First-principles data

Formula & Symmetry & System & Theory & Remark & Result & measured \\
\hline
NbPtSi & P4/nmm & - & LDA & - & average volume per atom 15 Å³/atom & NbPtSi (Pnma): volume 15.00 Å³/atom (diffraction) \\
LiHTe & Ama2 & - & LDA & - & average volume per atom 21 Å³/atom & - \\
ordered Cd$_{0.2}$Zn$_{0.8}$S$_{0.4}$Se$_{0.6}$ & R3m & - & r2SCAN & - & softest optical mode frequency at q = 0 (negative if unstable) 33.14 cm-1; average high-frequency dielectric constant 6.047; n$_∞$ (orientational average) 2.459 & - \\
Ba$_3$La & P-6m2 & on the lattice of Ba3Sr & SevenNet-0 (machine-learned potential) & - & softest optical mode frequency at q = 0 (negative if unstable) 19.04 cm-1 & - \\
YGaAl2N4 & Pmm2 & - & PET-OMat-S (machine-learned potential) & - & ΔE$_f$ -1.1 eV per atom & - \\
Al$_2$S$_3$ (dialuminum trisulfide) & R-3 & - & PBEsol & without LO-TO splitting & highest phonon wavenumber at q = 0 (without LO–TO splitting) 453 cm-1 & - \\
PtS (platinous sulfide) & P4$_2$/m & - & HSE06 & - & calculated band-gap energy 1.2 eV & PtS (tetragonal, B17, P42/mmc): optical gap 0.8 eV (polycrystal) \\
LaScOs & P4/nmm & - & PBEsol & doubtful: two programs disagree under PBEsol & in-plane Drude plasma frequency 2.921 eV; (ρλ)_avg over directions 19.76 10⁻¹⁶ Ω m²; basal-plane ρλ 21.84 10⁻¹⁶ Ω m² & - \\
Hg2BC2 & I4/mmm & - & HSE06 & - & softest optical mode frequency at q = 0 (negative if unstable) 48.52 cm-1 & - \\
ordered LiIn$_{0.5}$Ga$_{0.5}$Te$_2$ & I-42m & - & r2SCAN & without LO-TO splitting & highest phonon wavenumber at q = 0 (without LO–TO splitting) 326 cm-1 & - \\
InBiSbTe & P-1 & - & PET-OMat-S (machine-learned potential) & - & Voigt–Reuss–Hill shear modulus 12.59 GPa; E$_{Hill}$ 31.50 GPa; highest Γ-point phonon frequency of the simulation cell 142.8 cm-1; ΔH$_{mix}$ relative to InSb$_2$Te (P-1) and InBi$_2$Te (P-1) -7.183 meV atom⁻¹; Poisson's ratio from the Hill-averaged bulk and shear moduli 0.251; longitudinal sound speed in the polycrystalline material 2.306 km s⁻¹ & - \\
Na$_2$MgZrTe$_4$ & P2/m & - & MS0 & - & ΔE$_f$ -1.0 eV per atom & - \\